1. orthorhombic CuGeO3 in Pmma, -1% uniaxial strain along [010]: r2SCAN+D3(BJ) (remark: not the ground state; without LO-TO splitting) top zone-centre optical mode 868 1/cm; vs experiment: unstrained CuGeO3 (Pmma): highest zone-centre phonon 879 cm⁻¹ (Raman scattering)
2. ZrHfS₂Te₂ in P-3m1, +0.5% biaxial strain in the (0001) plane: r2SCAN+rVV10 a 3.813 angstrom, lattice parameter c 12.70 angstrom, D_calc 6.120 g/cm3, mean NN distance 2.728 angstrom, shortest center-to-vertex distance in the Hf coordination polyhedron 2.855 angstrom, longest center-to-vertex distance in the Hf coordination polyhedron 2.855 angstrom
3. TiCdK₂O₄ in I-4: r2SCAN+D3(BJ)-ATM formation energy -2.28 eV/atom
4. anti-rutile Ti₂N: PET-OMat-S (machine-learned potential) average volume per atom 12.4 Å³ per atom; vs experiment: volume 12.37 Å³/atom (diffraction)
5. Ca₃GeO₅ in P-43m: MACE-MPA-0 (machine-learned potential) formation energy -2.70 eV/atom
6. CaGeF₆ in Fm-3m: DFT-PBEsol formation energy -3.07 eV/atom
7. Cd2Hg2S3Se in Amm2: DFT-r2SCAN electron band mass 0.06 mₑ
8. Ag₂V in Cmcm: DFT-HSE06 (remark: not the ground state; doubtful: the cell isn't fully relaxed) net spin moment 1.00 μ_B/atom
9. MnCd₂Cl₆ in P-31m: r2SCAN+rVV10 net spin moment 0.56 μ_B/atom
10. SnCuLiMgSe₄ in I-4: MS1 average volume per atom 24.8 Å³ per atom
11. CuBiSeTe in R-3m: DFT-HSE06 calculated direct band gap 0.939 eV
12. Mg₂CaSe₃ in P-3m1: DFT-PBEsol (remark: without LO-TO splitting) top zone-centre optical mode 308 1/cm